First-principles data

r²SCAN predicts that ordered Sn<sub>0.4</sub>Si<sub>0.1</sub>Ge<sub>0.5</sub> (space group Imm2, No. 44) ((010)-plane biaxial strain: -1%) has a longest distance from Si to its first shell of neighbours of 2.481 Å and a strain normal to the (010) plane of 0.637 %.

HISS predicts that ordered AgBr<sub>0.5</sub>I<sub>1.25</sub>Cl<sub>0.25</sub> (space group Cm, No. 8) has a density of states within about 0.4 eV of the Fermi level of 0.374 states/eV per atom.

MACE-MPA-0 (machine-learned potential) predicts that Na<sub>2</sub>TeBr<sub>3</sub>Cl<sub>3</sub> (space group Cm, No. 8) has a formation energy of -1.1 eV per atom.

GAM gives TiIn (space group P4/mmm) a calculated band gap of 0.0 eV.

r²SCAN gives Au<sub>2</sub>ZnSiS<sub>2</sub>Te<sub>2</sub> (space group C2, No. 5) a hole mass (harmonic mean over directions) of 0.791 m_e.

r²SCAN predicts that Pd<sub>2</sub>Au<sub>2</sub>Zn (space group I4/mmm, No. 139) has a formation energy of -0.3 eV per atom.

PBEsol predicts that Hf3TiSn2 (space group Fmm2) (on the lattice of Hf3TiGe2) has a mean distance to the nearest neighbour of 2.658 Å and a mean distance from the Sn site to its 10 nearest neighbours of 2.754 Å.

r²SCAN gives V<sub>2</sub>MoRu (space group Fm-3m, No. 225) a volume of 14 Å³ per atom.

HSE06 predicts that Ba<sub>2</sub>AuSi (space group R3m, No. 160) has a calculated band gap of 0.0 eV.

PBEsol predicts that V2ZnCu (space group P4mm) (remark: doubtful: the k-mesh, or the interpolation on it, may be too coarse) has a phonon-limited resistivity at 300 K of 38 μΩ cm.

LDA+U predicts that Ruddlesden-Popper strontium orthotitanate (space group I4/mmm, No. 139) has a volume of 13 Å³ per atom. As measured, Sr2TiO4 (I4/mmm) has a volume of 13.58 Å³/atom (diffraction).

r²SCAN predicts that lithium selenide (space group Fdd2, No. 43) has a volume of 18 Å³ per atom. Experimentally, Li2Se (Fm-3m) has a volume of 18.05 Å³/atom (diffraction).